Calculated properties

Pb$_4$SnSe$_2$Te$_3$ (space group Imm2, orthorhombic), (010) slab, 12.6 Å film by r²SCAN+rVV10 -> ionization energy 4.5 eV
Hf$_2$ZrS$_4$Se$_2$ (space group C2, monoclinic), nanosheet, 1 layer by rVV10 -> ionization energy 6.2 eV
yttrium palladium arsenide Y$_2$PdAs$_2$ (space group P6$_3$mc, hexagonal), (11$\bar{2}$0) slab, 4.2 Å film by r²SCAN -> ionization energy 4.3 eV
SrSiAs2, (110) film, about 10 Å thick (on the ordered crystal's own axes), with Sb for the outermost As by HLE16 -> ionization energy 5.3 eV
platinum sulfide PtS$_2$ (space group Pbca, orthorhombic), nanosheet, 2 layers by sX-LDA -> ionization energy 6.2 eV
ordered InP$_{0.25}$As$_{0.75}$ (space group Cm, monoclinic), (010) slab, 4.3 Å film by HSE06 -> ionization energy 5.6 eV
Bi$_2$Sb$_2$STe$_5$ (space group P2/m, monoclinic), nanosheet, 1 layer by r²SCAN+D3(BJ) -> ionization energy 5.3 eV
Rb2KOCl (space group Cmcm), (110) surface, 7.9 Å film by PBEsol -> ionization energy 1.9 eV
BaMnAs$_2$O$_8$ (space group C2/m, monoclinic), (100) slab, 12.1 Å film by r²SCAN+rVV10 (remark: not the ground state) -> ionization energy 6.9 eV
BeCd$_2$SeTe$_2$ (space group Imm2, orthorhombic), (010) slab, 4.3 Å film by r²SCAN -> ionization energy 5.1 eV
Pb$_5$S$_3$SeTe (space group Imm2, orthorhombic), (100) slab, 8.5 Å film by GAM -> ionization energy 4.1 eV
scandium copper oxide ScCuO$_2$, slab cut parallel to the (11$\bar{2}$0) plane, about 10 Å thick, with In for the outermost Sc by PBEsol -> ionization energy 4.5 eV
lead tin selenide Pb$_3$Sn$_2$Se$_5$ (space group Immm, orthorhombic), (100) slab, 8.5 Å film by GAM -> ionization energy 4.3 eV
CaMgBi intermetallic (space group I4/mmm, tetragonal), (100) slab, 4.5 Å film by r²SCAN -> ionization energy 3.6 eV
AlSb (space group P42/mnm), (110) surface, 13.3 Å film by PBEsol -> ionization energy 4.9 eV; vs experimental value: AlSb (F-43m): ionisation energy 5.22 eV ((110) face)
ZrSe2 (space group P63mc), sheet, 3 layers by r²SCAN+rVV10 (remark: doubtful) -> ionization energy 6.0 eV; vs experimental value: ZrSe2 (P-3m1): ionisation energy 6.12 eV (single crystal, (001) face, photoemission)
sodium platinum iodide Na$_2$PtI$_6$ (space group R$\bar{3}$, rhombohedral), nanosheet, 2 layers by HLE17 -> ionization energy 7.7 eV
Cu$_2$SnSSe$_2$ (space group Cmc2$_1$, orthorhombic), (110) slab, 11.8 Å film by optPBE-vdW -> ionization energy 5.2 eV
barium zinc oxide BaZnO$_2$ (space group Pnma, orthorhombic), (100) slab, 14.9 Å film by HISS+SOC -> ionization energy 4.2 eV
Y2NiAs2 (space group P63/mmc), (11-20) surface, 8.1 Å film by PBEsol -> ionization energy 3.8 eV
sodium strontium arsenide NaSrAs (space group F$\bar{4}$3m, cubic), (110) slab, 15.1 Å film by HSE06 -> ionization energy 3.9 eV
InGa$_4$AsSb$_4$ (space group R3m, rhombohedral), (11$\bar{2}$0) slab, 4.3 Å film by r²SCAN -> ionization energy 5.1 eV
CuAsSe2 (space group Pna21), (100) surface, 11.4 Å film by EV93 (remark: doubtful: the cell's symmetry or starting geometry may have kept it from a lower structure) -> ionization energy 4.3 eV
beryllium hydride BeH$_2$ (space group I$\bar{4}$2d, tetragonal), (110) slab, 11.1 Å film by r²SCAN -> ionization energy 7.9 eV
NaPSe$_3$ (space group P$\bar{1}$, triclinic), (100) slab, 11.8 Å film by PBEsol+D3(BJ) -> ionization energy 5.5 eV
CdHg2Se2Te (space group Cmc21), (110) surface, 6.6 Å film by HSE06 -> ionization energy 5.9 eV
HfSHBr (space group R3m, rhombohedral), nanosheet, 2 layers by HSE06+D3 (remark: doubtful) -> ionization energy 7.2 eV
FrPbCO$_3$F (space group P$\bar{6}$m2, hexagonal), (11$\bar{2}$0) slab, 13.5 Å film by r²SCAN -> ionization energy 5.6 eV
ScSeS (space group C2/m, monoclinic), (110) slab, 14.5 Å film by r²SCAN -> ionization energy 4.5 eV
yttrium indium iodide YInI$_6$, neutral Y-on-In antisite in a sheet, 32-atom cell by WC -> ionization energy 6.3 eV
Li2SrSe2 (space group P-3m1), (11-20) surface, 12.9 Å film by HSE06 -> ionization energy 5.4 eV
YSeO3F (space group P21/c), (001) surface, 7.0 Å film by LDA -> ionization energy 6.9 eV